InGaAl₂O₆ [R3] was studied in DFT-PBE, where its volume equals 10 A^3/atom.
Within rSCAN, L12 PdAu3 [Pm-3m] (remark: doubtful: it includes the strain energy of another functional's geometry) is found to have a formation energy per atom of -0.1 eV/atom. Experimentally, PdAu3 (alloy, Fm-3m) has a formation enthalpy of -32 kJ/mol (298 K, direct reaction calorimetry).
Within DFT-PBE, CoNiGeSi [Pmn21] is found to have a density of states within about 0.2 eV of the Fermi energy of 0.348 states/eV per atom.
In₃Ga₂AlP₆ [Cm] (under uniaxial strain of +2% in the [100] direction, other dimensions fixed) was studied in r²SCAN+D3(BJ), where its calculated minimum direct band gap equals 1.268 eV.
Within GFN1-xTB (tight binding), Ge3Si [Cm] is found to have a volume of 24 A^3/atom.
IrNi3Ge2Si2 [Pm] was studied in MACE-MPA-0 (machine-learned potential), where its Hill-averaged shear modulus G_H equals 69.67 GPa, its Young's modulus E in the Hill approximation equals 181.5 GPa, its ν_VRH equals 0.302, its longitudinal sound speed in the polycrystalline material equals 5.302 km/s, its S-wave velocity of the polycrystalline material equals 2.821 km/s and its elastic Debye temperature θ_D equals 394.1 K.
Within PW91, BaTaO₃ [Pm3̄m] (biaxially strained by +3% in the (111) plane) is found to have a density of states within about 0.2 eV of the Fermi energy of 0.259 states/eV per atom.
Within GFN1-xTB (tight binding), rock-salt TiN [Fm-3m] (+1% biaxial strain in the (110) plane) is found to have a volume of 9 A^3/atom. Experiment gives unstrained TiN (Fm-3m) a volume of 9.49 Å³/atom (diffraction).
ordered Mg₀.₂Zn₀.₈O [P3m1] (P3m1 configuration, 10% heteroatomic pairs) was studied in DFT-r2SCAN, where its calculated band-gap energy equals 1.4 eV. In the lab, Mg0.2Zn0.8O (wurtzite, P63mc) shows a band gap of 3.58 eV (film, 300 K, UV-Vis transmittance and reflectance).
Within DFT-PBEsol, Pd6Ge2Si [P-62c] is found to have a calculated band-gap energy of 0.0 eV.
In₅GaAl₂N₈ [Cm] (biaxially strained by -2.4% in the (001) plane) was studied in CHGNet 0.3.0 (machine-learned potential), where its volume equals 14 A^3/atom.
Within DFT-PBEsol, LuKTe₂ [I4/mcm] is found to have a volume of 35 A^3/atom.
Within DFT-PBEsol, CoPdMn [P-3m1] (remark: not the ground state) is found to have a volume of 12 A^3/atom.
Within SevenNet-l3i5 (machine-learned potential), Y2AsPSe8 [I-4m2] is found to have a volume of 30 A^3/atom.
Within DFT-r2SCAN, a nanosheet of Bi₂SeTe₂ (in-plane uniaxial ε = +2%, ⊥ shortest lattice translation, other dimensions kept constant) (remark: doubtful) is found to have an ionization potential (IP) of 6.2 eV.
ordered In₀.₇₅Ga₀.₂₅P [P4̄3m] was studied in DFT-PBE, where its minimum optical phonon frequency ω_min at the Γ point (imaginary modes negative) equals 65.99 cm^-1.